C7H7BrN2O (P-1): theory against experiment

### Volume
| source | value | notes |
|---|---|---|
| r2SCAN+rVV10 | 10.27 Å³/atom | calculated |
| rVV10 | 10.46 Å³/atom | calculated |
| vdW-DF3-opt2 | 10.24 Å³/atom | calculated |
| r2SCAN+D3(BJ) | 10.41 Å³/atom | calculated |
| measured | 10.96 Å³/atom | 295 K, diffraction |